Computed values

MACE-MPA-0 (machine-learned potential) run on β-NiZn (Pm-3m, cubic) finished: isotropic shear modulus μ (Hill approximation) = 38.20 GPa, Hill Young's modulus E_H = 105.0 GPa, elastic modulus C11 = 146.0 GPa, elastic modulus C12 = 135.7 GPa, elastic modulus C44 = 103.9 GPa, isotropic Poisson ratio (VRH) = 0.374
SevenNet-0 (machine-learned potential) run on L12 Pt3Sc (Pm-3m, cubic) finished: isotropic shear modulus μ (Hill approximation) = 42.00 GPa, Hill Young's modulus E_H = 116.7 GPa, elastic modulus C11 = 231.8 GPa, elastic modulus C12 = 146.2 GPa, elastic modulus C44 = 41.49 GPa, isotropic Poisson ratio (VRH) = 0.389
DFT (PBEsol) run on GaN4Sc2Y (I4/mmm, tetragonal), cell parameters taken from YSc2InN4 finished: isotropic shear modulus μ (Hill approximation) = 100.0 GPa, Hill Young's modulus E_H = 245.3 GPa, elastic modulus C11 = 270.8 GPa, elastic modulus C12 = 84.34 GPa, elastic modulus C13 = 107.2 GPa
PET-MAD-S 1.6 (machine-learned potential) run on Al3As2Sb (P3m1, trigonal), cell parameters taken from Al3P2Sb finished: isotropic shear modulus μ (Hill approximation) = 34.50 GPa, Hill Young's modulus E_H = 90.72 GPa, elastic modulus C11 = 132.6 GPa, elastic modulus C12 = 59.10 GPa, elastic modulus C13 = 50.20 GPa, elastic modulus C33 = 151.6 GPa
DFT (r2SCAN) run on LaIn2Sn (P4/mmm), on the lattice of LaSnPb2 finished: isotropic shear modulus μ (Hill approximation) = 18.59 GPa, Hill Young's modulus E_H = 48.13 GPa, elastic modulus C11 = 61.34 GPa, elastic modulus C12 = 28.20 GPa, elastic modulus C13 = 27.12 GPa, elastic modulus C33 = 63.92 GPa
MACE-MPA-0 (machine-learned potential) run on Na2NbO6Ta (P4/m, tetragonal) finished: isotropic shear modulus μ (Hill approximation) = 100.6 GPa, Hill Young's modulus E_H = 240.6 GPa, elastic modulus C11 = 213.2 GPa, elastic modulus C12 = 68.98 GPa, elastic modulus C13 = 64.78 GPa, elastic modulus C33 = 405.5 GPa
DFT (PBEsol) run on wurtzite AlP finished: isotropic shear modulus μ (Hill approximation) = 44.06 GPa, Hill Young's modulus E_H = 113.1 GPa, elastic modulus C11 = 152.0 GPa, elastic modulus C12 = 61.26 GPa, elastic modulus C13 = 45.96 GPa
DFT (r2SCAN) run on As2Ga2InSb (Imm2, orthorhombic) (remark: doubtful) finished: isotropic shear modulus μ (Hill approximation) = 34.72 GPa, Hill Young's modulus E_H = 86.54 GPa, isotropic Poisson ratio (VRH) = 0.246, empirically estimated Vickers hardness = 5.243 GPa, polycrystalline longitudinal elastic wave velocity v_l = 4.336 km/s, polycrystalline transverse sound velocity = 2.515 km/s
DFT (LDA) run on rock salt SSn finished: isotropic shear modulus μ (Hill approximation) = 33.00 GPa, Hill Young's modulus E_H = 84.68 GPa, elastic modulus C11 = 164.7 GPa, elastic modulus C12 = 15.18 GPa, elastic modulus C44 = 17.70 GPa, isotropic Poisson ratio (VRH) = 0.283 [experimental value: SSn (Pnma): shear modulus 23.1 GPa (at room temperature, from the speeds of sound, on a sintered polycrystal), Young's modulus 39.6 GPa (ultrasonic pulse echo), Poisson's ratio 0.37 (ultrasonic pulse echo)]
PET-OMat-S (machine-learned potential) run on Co9Fe (Amm2, orthorhombic) finished: isotropic shear modulus μ (Hill approximation) = 90.02 GPa, Hill Young's modulus E_H = 209.5 GPa
PW91 run on PbSe2Sn (P4/mmm, tetragonal) (remark: doubtful) finished: isotropic shear modulus μ (Hill approximation) = 28.78 GPa, Hill Young's modulus E_H = 72.33 GPa, elastic modulus C11 = 85.91 GPa, elastic modulus C12 = 49.71 GPa, elastic modulus C13 = 12.58 GPa, elastic modulus C33 = 124.7 GPa
PET-OMat-S (machine-learned potential) run on Mn2O7Re2 (Fd-3m, cubic) finished: isotropic shear modulus μ (Hill approximation) = 75.22 GPa, Hill Young's modulus E_H = 195.9 GPa, elastic modulus C11 = 257.5 GPa, elastic modulus C12 = 119.0 GPa, elastic modulus C44 = 79.44 GPa, isotropic Poisson ratio (VRH) = 0.302
PET-OMat-S (machine-learned potential) run on AlC2Nb (P3m1, trigonal) finished: isotropic shear modulus μ (Hill approximation) = 57.23 GPa, Hill Young's modulus E_H = 155.5 GPa, elastic modulus C11 = 274.9 GPa, elastic modulus C12 = 208.7 GPa, elastic modulus C13 = 106.7 GPa, elastic modulus C33 = 272.9 GPa
PET-OMat-S (machine-learned potential) run on CsCl-type AlRu finished: isotropic shear modulus μ (Hill approximation) = 95.85 GPa, Hill Young's modulus E_H = 247.1 GPa, elastic modulus C11 = 282.3 GPa, elastic modulus C12 = 151.2 GPa, elastic modulus C44 = 123.6 GPa [experimental value: shear modulus 106 GPa (polycrystal, experimental column of Table 8), Young's modulus 267 GPa (B2)]
SevenNet-0 (machine-learned potential) run on AgCu5Sn2 (Pm, monoclinic) finished: isotropic shear modulus μ (Hill approximation) = 18.92 GPa, Hill Young's modulus E_H = 53.57 GPa, isotropic Poisson ratio (VRH) = 0.416, polycrystalline longitudinal elastic wave velocity v_l = 3.824 km/s, polycrystalline transverse sound velocity = 1.452 km/s, θ_D from elastic constants = 197.4 K
PET-OMAD-S (machine-learned potential) run on YGaAl2N4 (P-42m) finished: isotropic shear modulus μ (Hill approximation) = 47.60 GPa, Hill Young's modulus E_H = 130.2 GPa, elastic modulus C11 = 208.2 GPa, elastic modulus C12 = 140.6 GPa, elastic modulus C13 = 139.2 GPa, elastic modulus C33 = 215.1 GPa
MACE-MPA-0 (machine-learned potential) run on Al2Bi2Ga3P3 (R3m, rhombohedral) finished: isotropic shear modulus μ (Hill approximation) = 21.62 GPa, Hill Young's modulus E_H = 57.20 GPa, elastic modulus C11 = 79.66 GPa, elastic modulus C12 = 36.47 GPa, elastic modulus C13 = 36.55 GPa, elastic modulus C33 = 110.5 GPa
DFT (PBEsol) run on fcc Fe (Fm-3m, cubic) (remark: not the ground state; doubtful) finished: isotropic shear modulus μ (Hill approximation) = 189.5 GPa, Hill Young's modulus E_H = 469.8 GPa, elastic modulus C11 = 455.0 GPa, elastic modulus C12 = 223.5 GPa, elastic modulus C44 = 263.7 GPa, isotropic Poisson ratio (VRH) = 0.240 [experimental value: Young's modulus 120 GPa (austenite (fcc), 1185 K, dynamic technique), C11 154 GPa (fcc, 1428 K), C12 122 GPa (fcc, 1428 K), C44 77 GPa (γ (fcc), single crystal, 1428 K, adiabatic, approximate); Fe (Im-3m): Poisson's ratio 0.291 (treated as isotropic solid); Fe (α, bcc, Im-3m): shear modulus 84 GPa]
PET-MAD-S 1.6 (machine-learned potential) run on Al5As4P (R3m, rhombohedral) finished: isotropic shear modulus μ (Hill approximation) = 41.04 GPa, Hill Young's modulus E_H = 103.0 GPa, isotropic Poisson ratio (VRH) = 0.255, empirically estimated Vickers hardness = 6.197 GPa, polycrystalline longitudinal elastic wave velocity v_l = 6.016 km/s, polycrystalline transverse sound velocity = 3.450 km/s
PET-MAD-S 1.6+D3(BJ) (machine-learned potential) run on Te (P3121, trigonal) finished: isotropic shear modulus μ (Hill approximation) = 9.68 GPa, Hill Young's modulus E_H = 25.37 GPa, elastic modulus C11 = 29.20 GPa, elastic modulus C12 = 11.72 GPa, elastic modulus C13 = 21.66 GPa, elastic modulus C33 = 48.33 GPa [experimental value: shear modulus 16 GPa (trigonal), Young's modulus 41 GPa, C11 32.8 GPa (trigonal, adiabatic), C12 8.45 GPa (single crystal), C13 24.9 GPa (single crystal), C33 70.8 GPa (single crystal)]
DFT (PBE) run on O2Ti (P3121, trigonal) finished: isotropic shear modulus μ (Hill approximation) = 14.81 GPa, Hill Young's modulus E_H = 41.47 GPa, elastic modulus C11 = 91.97 GPa, elastic modulus C12 = 52.04 GPa, elastic modulus C13 = 60.37 GPa [experimental value: O2Ti (rutile, P42/mnm): shear modulus 115 GPa (isotropic average), Young's modulus 283 GPa (ceramic)]
MACE-MPA-0 (machine-learned potential) run on Co2PtNi (Cmmm) finished: isotropic shear modulus μ (Hill approximation) = 115.4 GPa, Hill Young's modulus E_H = 295.0 GPa, isotropic Poisson ratio (VRH) = 0.278, polycrystalline longitudinal elastic wave velocity v_l = 5.489 km/s, polycrystalline transverse sound velocity = 3.044 km/s, θ_D from elastic constants = 436.3 K
PET-OMAD-S (machine-learned potential) run on rock salt FNa (Fm-3m, cubic) finished: isotropic shear modulus μ (Hill approximation) = 31.29 GPa, Hill Young's modulus E_H = 76.54 GPa, elastic modulus C11 = 97.92 GPa, elastic modulus C12 = 20.11 GPa, elastic modulus C44 = 27.04 GPa, isotropic Poisson ratio (VRH) = 0.223 [experimental value: shear modulus 31.4 GPa (298 K, ultrasonic pulse superposition), Young's modulus 77 GPa (polycrystal, 298 K), C11 97 GPa (NaCl type, single crystal, 300 K), C12 24.4 GPa (single crystal, 298 K), C44 27.94 GPa (single crystal, 300 K), Poisson's ratio 0.24 (cubic, 293 K, polycrystal average from single-crystal data)]
MACE-MPA-0 (machine-learned potential) run on BeCSnTe (I212121, orthorhombic) finished: isotropic shear modulus μ (Hill approximation) = 19.89 GPa, Hill Young's modulus E_H = 53.92 GPa, isotropic Poisson ratio (VRH) = 0.356, polycrystalline longitudinal elastic wave velocity v_l = 3.919 km/s, polycrystalline transverse sound velocity = 1.855 km/s, θ_D from elastic constants = 232.0 K